## yttrium orthoscandate (#156)
GW (G0W0 from PBE) results
calculated direct gap Eg,dir: 6.023 eV

## PbGeCSi (#156), at 6 GPa
rev-vdW-DF2 results
DOS within ~0.4 eV of EF: 0.212 states/eV per atom

## NiK2O2 (#139)
HSE06 hybrid DFT results
net magnetic moment μ: 0.40 μ_B/atom

## hexagonal-diamond Ge (P63/mmc), +0.5% uniaxial strain along [11-20]
Tersoff (force field) results
average volume per atom: 22.7 Å3/atom
lab value: unstrained Ge (Fd-3m): volume = 22.64 Å³/atom (298 K, diffraction)

## beta-disodium disulfide
HSE06@PBE results
calculated direct gap Eg,dir: 2.259 eV

## InGa3O6 (R3), -1.2% uniaxial strain along [0001]
PET-OMAD-S (machine-learned potential) results
average volume per atom: 10.4 Å3/atom

## ZrHf2Se4Te2 (#156)
DFT-LDA results
DOS within ~0.2 eV of EF: 0.201 states/eV per atom

## Cu2CdTiS4 (I-42m), -0.75% biaxial strain in the (110) plane
GGA-PBEsol results
lowest optical phonon frequency at Γ (imaginary shown as negative): 56.38 cm^-1